| Compound | Symmetry | Case | Functional | Calculated energy gap [eV] | measured |
|---|---|---|---|---|---|
| monoclinic ordered Sn₀.₂₅Si₀.₇₅O₂ | #12 | P = 6 GPa | HSE06 | 5.6 | - |
| trigonal HfSnS₂Se₂ | #156 | - | mBJ | 1.4 | - |
| chalcopyrite magnesium silicon nitride | #122 | (001) plane strained biaxially by -2.4% | r²SCAN | 4.0 | unstrained MgSiN2 (wurtzite-type superstructure, orthorhombic, Pna21): band gap = 5.6 eV (powder, X-ray absorption and emission spectroscopy) |
| rhombohedral Li₂TiWO₆ | #146 | - | GW (G₀W₀@PBEsol) | 4.6 | - |
| monoclinic Hf₂ZrNbO₈ | #3 | - | r²SCAN | 0.0 | - |
| monoclinic ordered ZnTe₀.₂₅S₀.₂₅Se₀.₅ | #6 | - | AM05 | 0.7 | - |
| monoclinic ordered Sc₀.₅In₀.₅N | #12 | (001) plane strained biaxially by -0.5% | PBEsol | 1.4 | - |
| Zr3SiO8 | P2/m | - | PBE0@PBE | 5.4 | - |
| cubic germanium dioxide | #205 | - | r²SCAN | 1.9 | GeO2 (rutile, P42/mnm): band gap = 4.68 eV (10 K, optical absorption) |
| fluorite-type Al₂Pt | #225 | - | WC | 0.0 | band gap = 0 eV (a metal, no gap) |
| monoclinic ordered Ge₀.₅Si₂.₅N₄ | #6 | (100) biaxial strain, ε_∥ = -3.6%, ε_⊥ = 0 | PBE0 | 6.8 | - |
| monoclinic TiTaNbC₃ | #6 | [001], [100] shear strain component = +4.5% | MS2 | 0.0 | - |